DFT results

According to r2SCAN, FeSi-type RuSi (P213) has a cell volume per atom of 13.0 Å³ per atom.
According to r2SCAN, rock-salt TiN (Fm-3m) has a cell volume per atom of 9.5 Å³ per atom. In experiments on it, the volume is 9.51 Å³/atom (diffraction).